* W2RhCo5 (space group Amm2), +3% biaxial strain in the (100) plane: DFT (PBEsol) net magnetization 0.19 μ_B/atom
* CrMnSbO6 (space group P42nm): DFT (r2SCAN) net magnetization 0.00 μ_B/atom
* IrRh2Co3 (space group Cm), +2.25% shear strain between [010] and [001]: DFT (PBEsol) net magnetization 0.92 μ_B/atom
* VSe₂, sheet: DFT (PBEsol) net magnetization 0.16 μ_B/atom
* Fe₂Se₃O₉ (space group P6₃/m), +3% uniaxial strain along [0001], other dimensions held: DFT (r2SCAN) (remark: not the ground state) net magnetization 0.71 μ_B/atom
* Mg₆VO₈ (space group I4/mmm): PBE+U net magnetization 0.07 μ_B/atom
* VP₂O₇ (space group P2₁/c): DFT (PBEsol) net magnetization 0.10 μ_B/atom
* CoFe (space group Cmmm), +1% uniaxial strain along [001]: DFT (PBEsol) (remark: doubtful) net magnetization 2.13 μ_B/atom [observed: unstrained CoFe (ordered CsCl type, Pm-3m): saturation moment per atom 2.5 μB (298 K, atomically ordered, approximate value)]
* Nb2WVO8 (space group Pmmm): DFT (PBEsol) net magnetization 0.21 μ_B/atom
* Ru₂CoNiPt₄ (space group R3̄m), on the lattice of Ru2CoNiAl4: DFT (PBEsol) net magnetization 0.33 μ_B/atom
* Ni₃Fe (space group Fm3̄m): AM05 net magnetization 1.09 μ_B/atom [observed: Ni3Fe (Pm-3m): saturation moment per atom 1.183 μB (magnetic induction)]
* CuAu-I-type MnPt, +3% biaxial strain in the (001) plane: DFT (PBE) net magnetization 0.00 μ_B/atom
* Pb₂HfRuO₆ (space group I4/m): revTPSS net magnetization 0.20 μ_B/atom
* Fe₂CoNi (space group P4/mmm): DFT (PBE) net magnetization 1.98 μ_B/atom
* MnPbO3 (space group R3c): DFT (PBEsol) (remark: not the ground state) net magnetization 0.60 μ_B/atom
* KMn₂Nb₃O₁₀ (space group P4/mmm): PBE+U net magnetization 0.62 μ_B/atom